Calculated properties

## La2LuAlO6 [Cm]
SevenNet-l3i5 (machine-learned potential) results
formation energy from the elements: -3.28 eV atom⁻¹

## Sc2AlN3 [Immm], +1% isotropic strain within the (001) plane
MS2 results
remark: doubtful
electron effective mass: 0.34 m₀

## HZO [P2_1/c], +3% (001) biaxial strain, out-of-plane dimension fixed
GGA-PBEsol results
average nearest-neighbor distance ⟨d_NN⟩: 2.110 Å
shortest Zr–X distance (X in the first shell): 2.114 Å
longest Zr bond length in the first coordination shell: 2.158 Å

## Sc2BiAlO6 [R3]
MACE-MPA-0 (machine-learned potential) results
formation energy from the elements: -2.90 eV atom⁻¹

## CaSrTi2O6 [P4/mmm], on the lattice of CaSrHf2O6
mBJ results
remark: doubtful
orientationally averaged effective hole mass (harmonic average): 1.642 m₀

## Mn3AgN [P-4m2]
GGA-PBE results
average volume per atom: 12.5 Å³ per atom
expt.: Mn3AgN (Pm-3m): volume = 12.99 Å³/atom (diffraction)

## A-type praseodymium sesquioxide, +2% (10-10) biaxial strain, out-of-plane dimension fixed
MACE-MPA-0 (machine-learned potential) results
E_strain: 9.874 meV per atom
⟨σ_∥⟩ (tension positive): 4.674 GPa

## Sn2GeSi2 [R3m]
MACE-MPA-0 (machine-learned potential) results
lowest zone-center optical phonon frequency (negative if imaginary): 28.76 cm^-1

## Sr2HfTiO6 [P4/mmm]
PET-OMAD-S (machine-learned potential) results
remark: doubtful: the cells may differ in a second way, such as a distortion that only some of them made, so their differences needn't come from the stated change
energy per atom referenced to the Pmm2 atomic arrangement: 0.850 meV per atom

## WTeO6 [P2_1]
r²SCAN results
average volume per atom: 13.0 Å³ per atom

## GaAlO3 [R-3], +2.4% axial strain in the [0001] direction
HSE06@PBE results
theoretical smallest direct gap: 5.378 eV
expt.: GaAlO3 (alloy, R-3c): band gap = 6.45 eV (film, XPS energy-loss onset)

## aluminium oxide [R-3]
PBE0 results
remark: doubtful: it includes the strain energy of another functional's geometry
structural energy difference relative to the R-3c form: 73.72 meV per atom

## GaB3N2P2 [Pmm2], at 4 GPa
HSE results
theoretical band gap: 1.06 eV

## IrPt2PdSi4 [Pm], -1% axial strain in the [010] direction
GGA-PBEsol results
average volume per atom: 14.5 Å³ per atom

## C [Fd-3m]
PBE+D3(BJ) results
average volume per atom: 5.6 Å³ per atom
expt.: volume = 5.67 Å³/atom (293 K, diffraction)

## MoSSe [P6_3mc], +2.25% isotropic strain within the (0001) plane
HSE06@PBE results
theoretical smallest direct gap: 1.820 eV

## Na3BrI2 [P-3m1], +3% isotropic strain within the (0001) plane
GGA-PBE results
out-of-plane strain normal to (0001): -2.559 %

## CsBaI3 [Pnma]
r²SCAN results
longest Ba bond length in the first coordination shell: 3.697 Å

## BeCd3S2Se2 [P3m1], -0.5% isotropic strain within the (11-20) plane
GGA-PBEsol results
theoretical smallest direct gap: 0.853 eV

## Na3PS4 [I-43m]
DFT-LDA results
polycrystalline Poisson's ratio ν (Hill average): 0.302

## TaVWC3 [Imm2]
MACE-MPA-0 (machine-learned potential) results
isotropic shear modulus μ (Hill approximation): 156.9 GPa
Hill-averaged Young's modulus: 406.9 GPa
polycrystalline Poisson's ratio ν (Hill average): 0.297
longitudinal sound speed in the polycrystalline material: 6.679 km s⁻¹
polycrystalline shear wave velocity: 3.591 km s⁻¹
Debye temperature derived from elastic moduli: 549.1 K

## Sc2SeTe2 [R-3m]
DFT-LDA results
near-Fermi-level density of states (DOS, window half-width ≈ 0.2 eV): 0.132 states/eV per atom
isotropic shear modulus μ (Hill approximation): 27.75 GPa
Hill-averaged Young's modulus: 67.79 GPa
elastic constant C11: 91.69 GPa
elastic constant C12: 20.25 GPa
elastic constant C13: 19.77 GPa

## rock-salt germanium monoselenide
revTPSS results
average volume per atom: 21.0 Å³ per atom
expt.: GeSe (Pnma): volume = 22.91 Å³/atom (diffraction)

## high tridymite (silicon dioxide), -2% isotropic strain within the (11-20) plane
GGA-PBE results
remark: doubtful
orientationally averaged effective hole mass (harmonic average): 1.520 m₀
E_strain: 9.820 meV per atom

## InGaAl2N4 [Pmm2]
PET-OMAD-S (machine-learned potential) results
average volume per atom: 11.8 Å³ per atom

## ReVS2Se2 [P3m1], 1.5 GPa
PBE+D3(BJ) results
unit-cell edge length a: 3.176 Å
length of lattice vector c: 11.71 Å
crystallographic density D_x: 7.457 g/cm3
average nearest-neighbor distance ⟨d_NN⟩: 2.398 Å

## Y2Sc2GaN5 [I4/mmm]
GGA-PBE results
remark: doubtful: the gap is so narrow that the bands may be inverted
electron effective mass: 0.20 m₀

## TaNbC2 [P4/mmm]
GGA-PBEsol results
unit-cell edge length a: 3.144 Å
length of lattice vector c: 4.446 Å
crystallographic density D_x: 11.26 g/cm3
average nearest-neighbor distance ⟨d_NN⟩: 2.223 Å

## InGa2YN4 [P-42m]
PW91 results
theoretical band gap: 0.94 eV

## RhCo [P-3m1], +0.5% uniaxial strain along [11-20]
GGA-PBE results
magnetization M: 0.00 μB per atom

## wurtzite aluminum nitride [P6_3mc], +1.5% isotropic strain within the (0001) plane
GGA-PBE results
unit-cell edge length a: 3.176 Å
length of lattice vector c: 4.974 Å
crystallographic density D_x: 3.134 g/cm3
average nearest-neighbor distance ⟨d_NN⟩: 1.918 Å
shortest Al–X distance (X in the first shell): 1.918 Å
longest Al bond length in the first coordination shell: 1.920 Å
expt.: unstrained AlN (P63mc): density = 3.255 g/cm³; unstrained AlN (wurtzite, P63mc): a = 3.11, c = 4.98 Å (300 K)

## yttrium scandate [R-3c], lattice fixed to that of BiScO3
GGA-PBEsol results
theoretical band gap: 3.51 eV
expt.: YScO3 (phase not stated): band gap = 5.8 eV (film, co-sputtered on Ge)